ScMo$_2$O$_6$N [#205] | r2SCAN meta-GGA | formation energy from the elements: -2.28 eV per atom
CdSn4Te5 [P3m1] | r²SCAN+rVV10 | formation energy from the elements: -0.31 eV per atom
TlIn7S8 [R3m] | r²SCAN+rVV10 | incompressibility: 31 GPa
CrKr$_2$F$_{10}$ [#166] | HSE06 hybrid DFT | calculated min. direct gap: 2.27 eV | calculated band gap in the presence of spin-orbit coupling: 2.19 eV
ordered Ba$_{0.5}$Sr$_{0.5}$Ag$_2$ [#191] | r2SCAN meta-GGA | atomic volume: 28.1 Å³/atom
CuPd$_4$O$_5$ [#40] | r²SCAN+U | mass density: 7.78 g/cm^3
rock-salt germanium monosulfide | HSE06 hybrid DFT | net magnetic moment μ: 0.00 Bohr magnetons per atom
RhGeTe [#61], temperature: 600, bands: hse06, doping: 21 | Boltzmann transport in two models of scattering (r²SCAN's bands fitted to HSE06's, with spin-orbit coupling) | two-signed Seebeck coefficient at 600 K: 0.0 μV/K
Sn$_3$S$_4$ [#221] | r²SCAN+rVV10 | atomic volume: 23.4 Å³/atom
Y$_3$Au$_3$BiSb$_3$ [#161] | r²SCAN+rVV10 | mass density: 9.77 g/cm^3 | energy above the convex hull of competing phases: 6 meV atom⁻¹ | cohesive energy: 4.44 eV per atom
rock-salt zirconium monocarbide [#225] | r2SCAN meta-GGA | incompressibility: 231 GPa [measured: bulk modulus = 206 GPa (298 K)]
MgAlB$_4$ [#191], (10$\bar{1}$2)-oriented surface | r2SCAN meta-GGA | E$_{vac}$ − E$_F$: 3.92 eV
CdIn$_2$SiO$_6$ [#36] | r2SCAN meta-GGA | net magnetic moment μ: 0.00 Bohr magnetons per atom
AuI (gold monoiodide) [#138] | r2SCAN meta-GGA | calculated electronic band gap: 1.94 eV
Cs$_2$S (caesium sulfide) [#225] | HSE06+D3 | atomic volume: 42.1 Å³/atom [measured: Cs2S (Pnma): volume = 39.93 Å³/atom (diffraction)]
VS2 [I-4m2], (001) surface | r2SCAN meta-GGA (remark: perhaps lowered by a distortion) | surface energy per unit area: 0.22 J/m^2
Ba$_3$Th$_3$Au$_6$Sb$_8$ [#146], temperature: 300, bands: hse06, carriers: holes, doping: 19 | strained cells' levels (r²SCAN, without spin-orbit coupling) | hole deformation potential: 0.8 eV
PtZr$_2$Se$_6$ [#162] | r²SCAN+rVV10 | mass density: 6.31 g/cm^3 | energy above the convex hull of competing phases: 89 meV atom⁻¹ | cohesive energy: 4.92 eV per atom
Al2SnSe [I-42d], (110) surface | r2SCAN meta-GGA | surface energy per unit area: 0.58 J/m^2
Nb$_4$MoSiP$_2$ [#140] | r2SCAN meta-GGA | atomic volume: 15.1 Å³/atom
Mg2GeTe4 [Pnma], temperature: 900, bands: hse06, carriers: holes, doping: 19 | AMSET without the carriers' screening of phonons (r²SCAN's bands fitted to HSE06's, with spin-orbit coupling) | μ$_p$ at 900 K from AMSET: 6 cm²/Vs | AMSET-calculated p-type mobility at 900 K along the axis with the second-highest mobility: 5 cm²/Vs | relative contribution of polar optical phonons to hole scattering in the pure crystal at 900 K: 95 % | intrinsic hole–polar-phonon scattering rate at 900 K: 248.4 per ps | AMSET carrier mobility at a p-type doping level of 10¹⁹ cm⁻³ and T = 900 K: 5 cm²/Vs | electrical conductivity σ computed with AMSET for 10¹⁹ cm⁻³ hole doping at 900 K: 8 S/cm
Cu$_5$Si$_3$ [#55] | r²SCAN, from the Fermi surface | mean plasma frequency: 6.36 eV
TaCuP$_2$ [#122] | r2SCAN meta-GGA | net magnetic moment μ: 0.00 Bohr magnetons per atom
Cu$_6$GeAs [#225] | DFT-LDA | incompressibility: 161 GPa
orthorhombic zinc germanium nitride [#33] | r²SCAN+rVV10 | incompressibility: 190 GPa
Al2GeTe4 [R-3m] | HSE06+D3 | formation energy from the elements: -0.31 eV per atom
ordered Ga$_{0.5}$Al$_{0.5}$N [#122] | r2SCAN meta-GGA | formation energy from the elements: -1.13 eV per atom
BaCr$_5$S$_8$ [#12] | r2SCAN meta-GGA (remark: the magnetic order is undecided) | net magnetic moment μ: 0.00 Bohr magnetons per atom
Th$_2$N$_2$S [#164], (01$\bar{1}$1)-oriented surface | r2SCAN meta-GGA | surface energy per unit area: 0.89 J/m^2
BiS$_2$ (bismuth disulfide) [#12] | r²SCAN+rVV10 | G: 21 GPa | Young's modulus (Y): 52 GPa
LaTiN$_2$ [#129] | r²SCAN+rVV10 | atomic volume: 14.2 Å³/atom
NaPb2LaSe4 [Imma], (001) surface | r2SCAN meta-GGA | ionization potential (IP): 4.55 eV